## monoclinic KMn4O8 (C2/m)
hybrid DFT (HSE06) results
V/N: 14.5 Å^3/atom

## monoclinic K2LiVO4 (C2/m)
DFT (r2SCAN) results
V/N: 15.0 Å^3/atom
lab value: volume 15.24 Å³/atom (diffraction)

## monoclinic Ca2AlF7 (Cc)
DFT-PBE results
V/N: 12.9 Å^3/atom
lab value: Ca2AlF7 (Pnma): volume 12.84 Å³/atom (diffraction)

## tetragonal TiFe2Co5 (I4/mmm)
DFT (r2SCAN) results
V/N: 11.7 Å^3/atom

## BAsH2 (P213)
DFT (r2SCAN) results
V/N: 10.8 Å^3/atom

## orthorhombic RbGaSnTe4 (I222), treated as non-magnetic
r2SCAN+rVV10 results
V/N: 38.6 Å^3/atom

## cubic LiMoTeS (F-43m)
DFT (r2SCAN) results
V/N: 18.6 Å^3/atom

## trigonal Li5TlS4 (P-3m1)
DFT (r2SCAN) results
V/N: 18.7 Å^3/atom